First-principles data

* tetragonal Mn4N5V (P4/nmm, #129): r2SCAN meta-GGA largest atomic moment 3.30 μB, magnetisation 0.00 T, size of the spin polarisation at Fermi level 0.00 %, lead of parallel spins over the best other order -118 meV per magnetic atom
* trigonal Bi2ScZr (P-3m1, #164): r2SCAN+rVV10 shear modulus 42 GPa, Young's modulus 106 GPa
* Al3AsSe6 (P31m): r2SCAN+rVV10 bulk modulus 27 GPa
* tetragonal Ni7Pt4Te (I4/mmm, #139): r2SCAN meta-GGA (remark: the magnetic order is undecided) magnetic moment 0.55 μB per atom
* Bi2Si2O7 (C2/m), (010) surface: DFT (PBEsol) ionization energy 5.56 eV
* tetragonal GdH3Lu2O3 (I-4m2, #119): PBEsol ΔSCF, scaled to measurement estimated energy of Ce³⁺'s lowest 4f-5d absorption 2.34 eV
* tetragonal Cl2S3Zn4 (I-4m2, #119): r2SCAN+rVV10 bulk modulus 37 GPa
* V4ZnSi7 (C2/c), (20-1) surface: r2SCAN meta-GGA work function 4.43 eV
* cubic CuF4Li2 (Fd-3m, #227): HSE06 hybrid DFT computed band gap 3.93 eV
* Na2ZnSnO4 (Pc), (010) surface: r2SCAN meta-GGA ionization energy 5.76 eV
* cubic Ba4Cu3O7 (I-43m, #217): r2SCAN+U computed least direct gap 1.68 eV
* rhombohedral Al10Fe4Ni5 (R-3m, #166): r2SCAN meta-GGA volume 12.1 Å³ per atom
* trigonal CdTe3(10-14) slab (P-3m1, #164): r2SCAN+rVV10 (remark: perhaps lowered by a distortion) surface energy 0.18 J/m²
* monoclinic HgMnO12Te3(001) slab (P2/c, #13), on: cation: r2SCAN+U adsorption energy of H2O on a metal or metalloid ion -1.26 eV, adsorption energy of NH3 on a metal or metalloid ion -1.91 eV, adsorption energy of H2O on a metal or metalloid ion less that of NH3 0.64 eV
* rhombohedral Ga6Ge2Ni4Zn(01-11) slab (R-3m, #166), non-spin-polarized: r2SCAN meta-GGA surface energy 0.98 J/m²
* orthorhombic SnZr(010) slab (Cmcm, #63): r2SCAN meta-GGA work function 3.50 eV
* monoclinic Cs8Cu3Li5Te8(100) slab (Pm, #6): r2SCAN+rVV10 (remark: about 1.2 eV less on a face of like energy) semilocal electron affinity 1.07 eV, semilocal ionisation energy 2.70 eV
* monoclinic Mg2N4SiSn (Pc, #7), lithium dopant on a magnesium site: r2SCAN, against HSE06's band edges dopant acceptor level above the valence-band top 0.98 eV, defect's deepest level, from the nearer band edge 0.98 eV
* CaBe2N2 (I4/mcm): r2SCAN meta-GGA density 2.69 g/cm³, energy above competing phases 21 meV/atom, cohesive energy 5.10 eV/atom
* monoclinic Hf3N4 (P21/m, #11), helium in an interstitial position: r2SCAN meta-GGA binding energy of one added He atom -0.51 eV, volume that one added He atom takes up 3.3 Å³, change of the cell's net moment with one He atom added 0.00 μB
* monoclinic As3SbSe6(10-2) slab (P21/m, #11): r2SCAN+rVV10 (remark: about 0.4 eV more on a face of like energy) semilocal electron affinity 4.25 eV, semilocal ionisation energy 4.88 eV
* cubic Ca3Ge4Ru4 (I-43m, #217): r2SCAN meta-GGA shear modulus 46 GPa, Young's modulus 122 GPa
* tetragonal GeO6V2 (P42/mnm, #136): r2SCAN+U computed band gap 1.22 eV
* ThZrO4 (C2/c), O vacancy: the study of a defect (r2SCAN, against HSE06's band edges) mid-gap formation energy of an O vacancy at the oxygen-poor limit -0.63 eV
* monoclinic Li2TbTe4Y (C2/m, #12): r2SCAN+rVV10 formation energy -1.48 eV per atom
* orthorhombic C2GdO4Ti4 (Cmc21, #36): r2SCAN meta-GGA shear modulus 141 GPa, Young's modulus 345 GPa
* KHf2Sb2O (P4/mbm): r2SCAN meta-GGA volume 26.1 Å³ per atom
* cubic Al18Mg3Mo2 (Fd-3m, #227): r2SCAN meta-GGA volume 16.8 Å³ per atom
* La3MgGa3Ge2O14 (P321): r2SCAN meta-GGA volume 13.2 Å³ per atom
* orthorhombic GeO6Si2 (Pnma, #62): r2SCAN meta-GGA formation energy -2.47 eV per atom
* hexagonal Co2Er4INiSi3 (P-6m2, #187): r2SCAN meta-GGA volume 19.9 Å³ per atom
* rhombohedral BaBi2Mg2 (R-3m, #166): HSE06+D3 computed band gap 0.00 eV